Rb16MnFe15F48 (space group Fmmm, orthorhombic) / hybrid DFT (HSE06) / volume: 15 Å³/atom
gamma-Ca2SiO4 (space group Pnma) / hybrid DFT (HSE06) / volume: 14 Å³/atom [experiment: volume 14.02 Å³/atom (diffraction)]
TiV6W5 (space group Immm, orthorhombic) / DFT (r2SCAN) / volume: 15 Å³/atom
Cd2Ge2Sb3P (space group C2) / r2SCANh / volume: 29 Å³/atom
CsI4 (space group P21/c, monoclinic) / r2SCAN+rVV10 / volume: 46 Å³/atom
ThFeIr2 (space group P4/mmm, tetragonal) / DFT (r2SCAN) / volume: 18 Å³/atom
Cd2Zn2Te3Se (space group C2) / r2SCAN+rVV10 / volume: 30 Å³/atom
LaSn (space group Cmcm, orthorhombic), spin polarization neglected / DFT (r2SCAN) / volume: 32 Å³/atom
Cu16Cd7Si9Se24S8 (space group Cm, monoclinic), spin polarization neglected / r2SCANh / volume: 21 Å³/atom
CdGaSbTe (space group Pmn21) / r2SCAN+rVV10 / volume: 31 Å³/atom
AgHf4N3 (space group R-3m, rhombohedral) / DFT (r2SCAN) / volume: 14 Å³/atom
Ta4CoC2 (space group P-3m1) / DFT (r2SCAN) / volume: 14 Å³/atom
Cs2SnAs2Se9 (space group P21, monoclinic) / r2SCAN+rVV10 / volume: 31 Å³/atom [experiment: volume 31.02 Å³/atom (296 K, diffraction)]
Sr2CdWO6 (space group P21/c, monoclinic) / DFT (r2SCAN) / volume: 14 Å³/atom
Cu2InBS4 (space group I-4, tetragonal) / DFT (r2SCAN) / volume: 17 Å³/atom
ScSbSe3 (space group R3m, rhombohedral) / optB86b-vdW / volume: 25 Å³/atom
ordered BeCdGe2As0.125P3.875 (space group P1, triclinic) / r2SCANh / volume: 20 Å³/atom
ZrNb2Al4 (space group I4/mmm, tetragonal) / DFT (r2SCAN) / volume: 18 Å³/atom
1T-TiS2 / optB86b-vdW / volume: 19 Å³/atom [experiment: volume 19.14 Å³/atom (diffraction)]
BaMn2Sn2 (space group I4/mmm) / DFT (r2SCAN) / volume: 27 Å³/atom
Nb2Se9 (space group P-1, triclinic) / r2SCAN+rVV10 / volume: 26 Å³/atom
Rb2BaOsO6 (space group C2/m) / DFT (r2SCAN) / volume: 18 Å³/atom
hexagonal close-packed Tm, spin polarization neglected / DFT (r2SCAN) / volume: 30 Å³/atom [experiment: Tm (P63/mmc): volume 30.27 Å³/atom (diffraction)]
Hf3SiN2 (space group P63/mmc, hexagonal) / DFT (r2SCAN) / volume: 14 Å³/atom
orthorhombic perovskite CaZrS3 / DFT (r2SCAN) / volume: 22 Å³/atom
ScPt (space group Pnma, orthorhombic) / DFT (r2SCAN) / volume: 19 Å³/atom [experiment: ScPt (Pm-3m): volume 17.45 Å³/atom (diffraction)]
AuGaTe2 (space group I-42d, tetragonal), spin polarization neglected / r2SCAN+rVV10 / volume: 30 Å³/atom
Ca8In3 (space group P-1) / r2SCAN+rVV10 / volume: 33 Å³/atom
Y5Ge3 (space group P63/mcm, hexagonal) / DFT (r2SCAN) / volume: 25 Å³/atom
MgV2O4 (space group I41/amd, tetragonal) / DFT (r2SCAN) / volume: 11 Å³/atom [experiment: MgV2O4 (Fd-3m): volume 10.66 Å³/atom (diffraction)]
Sc2NiSi2 (space group C2/m, monoclinic) / r2SCAN+rVV10 / volume: 16 Å³/atom
YAl7Si16O40(O2)4 (space group P1, triclinic) / r2SCAN+rVV10 / volume: 12 Å³/atom